PBE run on AlInO3 (space group R3c, rhombohedral) finished: D_calc = 5.977 g/cm3, average nearest-neighbor distance ⟨dNN⟩ = 1.951 Å, cell length a = 5.199 Å, unit cell dimension c = 13.52 Å, average distance between In and its 6 nearest neighbours = 2.214 Å, average distance between Al and its 6 nearest neighbours = 1.960 Å
PBE run on zinc blende gallium(III) arsenide (space group F-43m, cubic) finished: D_calc = 5.062 g/cm3, average nearest-neighbor distance ⟨dNN⟩ = 2.488 Å, average distance between Ga and its 4 nearest neighbours = 2.488 Å [experiment: density = 5.3165 g/cm³ (300 K)]
PBEsol run on B2 TaMo finished: D_calc = 14.08 g/cm3, average nearest-neighbor distance ⟨dNN⟩ = 2.768 Å, average distance between Mo and its 8 nearest neighbours = 2.768 Å, average distance between Ta and its 8 nearest neighbours = 2.768 Å
PBEsol run on In2Ga3AlSb5As (space group Cm) finished: D_calc = 5.389 g/cm3, average nearest-neighbor distance ⟨dNN⟩ = 2.624 Å, cell length a = 16.26 Å, b = 4.355 Å, unit cell dimension c = 10.40 Å, angle β between the conventional lattice vectors a and c = 105.9 deg
r²SCAN run on WPO5 (space group P4/nmm, tetragonal) finished: D_calc = 6.109 g/cm3, average nearest-neighbor distance ⟨dNN⟩ = 1.637 Å, cell length a = 6.466 Å, unit cell dimension c = 3.834 Å, avg. NN distance (W) = 1.911 Å
r²SCAN run on L12 PtAu3 (space group Pm-3m) finished: D_calc = 19.29 g/cm3, average nearest-neighbor distance ⟨dNN⟩ = 2.881 Å, average distance between Pt and its 12 nearest neighbours = 2.881 Å, average distance between Au and its 12 nearest neighbours = 2.881 Å
PBE run on Li4SiO4 (space group Cmcm) finished: D_calc = 2.397 g/cm3, average nearest-neighbor distance ⟨dNN⟩ = 1.789 Å, cell length a = 7.617 Å, b = 7.348 Å, unit cell dimension c = 5.932 Å, average distance between Si and its 4 nearest neighbours = 1.661 Å [experiment: Li4SiO4 (P21/m): density = 2.392 g/cm³ (298 K)]
r²SCAN run on BaSr2Ca15 (space group C2/m, monoclinic) finished: D_calc = 1.849 g/cm3, average nearest-neighbor distance ⟨dNN⟩ = 3.956 Å, cell length a = 13.30 Å, b = 12.01 Å, unit cell dimension c = 11.36 Å, angle β between the conventional lattice vectors a and c = 115.2 deg
PBE run on Ga8Al2As3PSb6 (space group P1, triclinic) finished: D_calc = 4.921 g/cm3, average nearest-neighbor distance ⟨dNN⟩ = 2.544 Å, cell length a = 7.337 Å, b = 8.496 Å, unit cell dimension c = 9.477 Å, average distance between As and its 4 nearest neighbours = 2.526 Å
PBE run on Si5C3 (space group P3m1, trigonal) finished: D_calc = 2.960 g/cm3, average nearest-neighbor distance ⟨dNN⟩ = 1.909 Å, cell length a = 3.207 Å, unit cell dimension c = 11.12 Å, average distance between C and its 4 nearest neighbours = 1.935 Å, average distance between Si and its 4 nearest neighbours = 2.067 Å
PBE run on LaYGa2O6 (space group R32) finished: D_calc = 6.519 g/cm3, average nearest-neighbor distance ⟨dNN⟩ = 2.061 Å, cell length a = 5.546 Å, unit cell dimension c = 13.29 Å, average distance between La and its 3 nearest neighbours = 2.366 Å, average distance between Y and its 3 nearest neighbours = 2.245 Å
PBEsol run on Ce4IrRuFe2Si4 (space group I-42m, tetragonal) finished: D_calc = 8.104 g/cm3, average nearest-neighbor distance ⟨dNN⟩ = 2.571 Å, cell length a = 5.730 Å, unit cell dimension c = 13.45 Å, average distance between Ru and its 4 nearest neighbours = 2.373 Å, average distance between Ir and its 4 nearest neighbours = 2.392 Å
PBEsol run on Cs2CdSeSO6 (space group R3m, rhombohedral) finished: D_calc = 4.927 g/cm3, average nearest-neighbor distance ⟨dNN⟩ = 1.969 Å, cell length a = 5.733 Å, unit cell dimension c = 20.79 Å, average distance between Se and its 3 nearest neighbours = 1.719 Å, average distance between S and its 3 nearest neighbours = 1.551 Å
PBEsol run on LuScTaNbO8 (space group P2) finished: D_calc = 7.204 g/cm3, average nearest-neighbor distance ⟨dNN⟩ = 1.958 Å, cell length a = 4.911 Å, b = 5.677 Å, unit cell dimension c = 5.146 Å, angle β between the conventional lattice vectors a and c = 92.50 deg
PBEsol run on Hg4Mg5ZnS4Te6 (space group Pm, monoclinic) finished: D_calc = 5.350 g/cm3, average nearest-neighbor distance ⟨dNN⟩ = 2.622 Å, cell length a = 7.530 Å, b = 4.344 Å, unit cell dimension c = 18.05 Å, angle β between the conventional lattice vectors a and c = 98.03 deg
PBEsol run on Al2PN (space group P-4m2, tetragonal) finished: D_calc = 2.783 g/cm3, average nearest-neighbor distance ⟨dNN⟩ = 2.058 Å, average distance between N and its 4 nearest neighbours = 1.981 Å, average distance between P and its 4 nearest neighbours = 2.291 Å
PBE run on InGaNAs (space group Pm, monoclinic) finished: D_calc = 5.913 g/cm3, average nearest-neighbor distance ⟨dNN⟩ = 2.180 Å, cell length a = 6.127 Å, b = 3.706 Å, unit cell dimension c = 6.769 Å, angle β between the conventional lattice vectors a and c = 92.21 deg
PBEsol run on SmScCo4 (space group F-43m, cubic) (remark: doubtful) finished: D_calc = 8.555 g/cm3, average nearest-neighbor distance ⟨dNN⟩ = 2.589 Å, cell length a = 6.943 Å, average distance between Co and its 6 nearest neighbours = 2.455 Å
PBE run on Se (space group Cmmm) finished: D_calc = 5.780 g/cm3, average nearest-neighbor distance ⟨dNN⟩ = 2.821 Å, average distance between Se and its 6 nearest neighbours = 2.831 Å [experiment: Se (phase not stated): density = 4.79 g/cm³ (given as specific gravity)]
PBEsol run on Al2SbAs (space group P-4m2) finished: D_calc = 4.002 g/cm3, average nearest-neighbor distance ⟨dNN⟩ = 2.534 Å, average distance between As and its 4 nearest neighbours = 2.501 Å, average distance between Sb and its 4 nearest neighbours = 2.633 Å
PBEsol run on In2Ga2AlAs2P3 (space group Cm, monoclinic) finished: D_calc = 4.589 g/cm3, average nearest-neighbor distance ⟨dNN⟩ = 2.419 Å, cell length a = 13.37 Å, b = 4.025 Å, unit cell dimension c = 9.856 Å, angle β between the conventional lattice vectors a and c = 119.3 deg
PBE+D3(BJ) run on Sb2Se2S (space group Pnma, orthorhombic) finished: D_calc = 5.636 g/cm3, average nearest-neighbor distance ⟨dNN⟩ = 2.634 Å, cell length a = 11.55 Å, b = 3.944 Å, unit cell dimension c = 11.21 Å, avg. NN distance (Se) = 2.674 Å [experiment: a = 11.69, b = 3.936, c = 11.533 Å (300 K, powder XRD, on the paper's own axes)]
PBE run on Ca6SiCO2 (space group Fm-3m, cubic) finished: D_calc = 2.616 g/cm3, average nearest-neighbor distance ⟨dNN⟩ = 2.506 Å, cell length a = 9.258 Å, average distance between Si and its 12 nearest neighbours = 3.273 Å, average distance between C and its 12 nearest neighbours = 3.273 Å
PBE+D3(BJ) run on AlGa2B3N3P3 (space group P-62m, hexagonal) finished: D_calc = 3.161 g/cm3, average nearest-neighbor distance ⟨dNN⟩ = 1.830 Å, cell length a = 5.517 Å, unit cell dimension c = 6.652 Å, average distance between Al and its 3 nearest neighbours = 1.803 Å, average distance between Ga and its 3 nearest neighbours = 1.857 Å